PBEsol gives zinc-blende ZnS a mean lattice thermal conductivity at 300 K of 41.88 W/(m K) and a mean lattice thermal conductivity at 300 K with a single isotope of each element of 48.41 W/(m K). As measured, ZnS (F-43m) has a thermal conductivity of 27 W/(m K) (300 K).